DFT results

NiAl2S4 (C2/m); HSE06; net magnetic moment μ 0.00 μ_B/atom
La3LuBiSb3 (Amm2), +1.5% biaxial strain in the (001) plane; PET-OMAD-S (machine-learned potential) (remark: doubtful: it relaxed to a cell whose proportions differ from the given one's by over 8%); E_strained − E_unstrained 4.007 meV/atom; average in-plane stress (σxx + σyy)/2 (tensile > 0) 1.266 GPa
TeO2 (P4_2/mbc, #135); HSE06+D3; volume per atom 16.2 Å³ per atom; vs lab value: TeO2 (P41212): volume 14.66 Å³/atom (diffraction)
Bi3SbTe6 (R-3m, #166), pressure: 2 GPa; r2SCAN+rVV10; calculated VBM–CBM gap 0.37 eV
NiZn (Pm-3m, #221), in the unit cell of NiNb; LDA; net magnetic moment μ 0.00 μ_B/atom
Ba2CrNbO6 (Fm-3m, #225), under uniaxial strain of -1.6% in the [111] direction; HSE06 (remark: not the ground state); net magnetic moment μ 0.30 μ_B/atom
Pd2Cu3In2 (C2/m); r2SCAN (remark: without LO-TO splitting); highest phonon wavenumber at q = 0 (without LO–TO splitting) 198 cm-1
Mg4S2SeTe (P3m1), +2% biaxial strain in the (0001) plane, other dimensions held; MACE-MPA-0 (machine-learned potential); E_strained − E_unstrained 6.663 meV/atom; average in-plane stress (σxx + σyy)/2 (tensile > 0) 1.921 GPa
keatite (SiO2) (P4_32_12, #96), under uniaxial strain of +1.5% in the [001] direction; DD-PBE0; calculated direct band gap 10.16 eV; vs lab value: unstrained SiO2 (P42/mnm): optical gap 8.75 eV (single crystal, 290 K, optical absorption threshold)
BaRa2In3Si3H3 (R3, #146); r2SCAN; electron band mass 0.31 m0
Au2Ag6As (Immm, #71); r2SCAN; B0 109 GPa
Hf2PtNiGe2 (R3m, #160); PBEsol; volume per atom 17.6 Å³ per atom
tetragonal SrWO4, (110) biaxial strain, ε = -3.6%; HSE06; volume per atom 14.3 Å³ per atom
Ca4ZnO5 (I4, #79), (001) biaxial strain, ε = +1.5%; HSE06; a-axis length 7.518 Å; unit-cell edge length c 4.742 Å; density 3.788 g cm⁻³; mean nearest-neighbour distance 2.274 Å; smallest first-neighbour distance of zinc 2.068 Å; longest Zn–neighbour distance in the first coordination sphere 2.293 Å
MgHg2Hf3Ti3Ag3 (Cmm2, #35), +1% uniaxial deformation along [010], cell otherwise fixed; r2SCAN; mean nearest-neighbour distance 2.897 Å; smallest first-neighbour distance of magnesium 2.831 Å; longest Mg–neighbour distance in the first coordination sphere 3.127 Å
Fe3Au8 (C2/m, #12), ferromagnetic (010) planes stacked antiferromagnetically; r2SCAN; net magnetic moment μ 0.00 μ_B/atom
NbW3Se5Te3 (P3m1); rVV10; DOS near EF (about ±0.4 eV) 0.283 states/eV per atom
WAlO4 (C2/m, #12), (001) biaxial strain, ε = +2.4%; HSE06; calculated VBM–CBM gap 2.28 eV
RbMgP (P4/nmm, #129); r2SCAN; calculated VBM–CBM gap 2.09 eV
Cd2Hg2SeTe3 (P3m1, #156); MACE-MPA-0 (machine-learned potential); volume per atom 35.4 Å³ per atom
MgTi3Ni4 (R-3m, #166); PBEsol; lowest ω_opt(Γ) (< 0 if imaginary) 85.47 cm-1
KClF6 (R-3m, #166), (11-20) biaxial strain, ε = -0.8%; r2SCAN (remark: doubtful: two programs disagree under PBEsol); electron band mass 1.75 m0
BaCuSeF (P4/nmm, #129); LDA; electron band mass 0.41 m0
Cs2SnF6 (Fm-3m, #225); PBEsol (remark: without LO-TO splitting); highest phonon wavenumber at q = 0 (without LO–TO splitting) 538 cm-1
Ta7Si (I4/mmm, #139); r2SCAN; DOS near EF (about ±0.2 eV) 0.959 states/eV per atom
Y4Ni3Pt (P4/mmm); PBEsol; volume per atom 19.1 Å³ per atom
BaZrP2 (R-3m, #166); r2SCAN; volume per atom 25.0 Å³ per atom
SbGaO2Se (P4mm, #99), (001) biaxial strain, ε = +0.75%; r2SCAN; photon energy at which the absorption coefficient reaches 10 μm⁻¹ 2.518 eV; R(589 nm) 30.59 %; refractive index n (λ = 589 nm) 3.470; k at 589 nm 0.127; refractive index n (λ = 193 nm) 1.818; k at 193 nm 1.840
CH8N4O4Te (P-1); r2SCAN+D3(BJ); volume per atom 9.2 Å³ per atom
Co3Ga2Al (I4/mmm, #139), I4/mmm site ordering, fraction of unlike pairs = 56%; r2SCAN; volume per atom 11.4 Å³ per atom
Ni2PdSn4 (R-3m, #166); PBEsol; volume per atom 18.8 Å³ per atom
C49 ZrSi2, under uniaxial strain of +0.75% in the [100] direction; PBEsol; calculated VBM–CBM gap 0.00 eV; vs lab value: unstrained ZrSi2 (Cmcm): band gap 0 eV (metallic, no gap)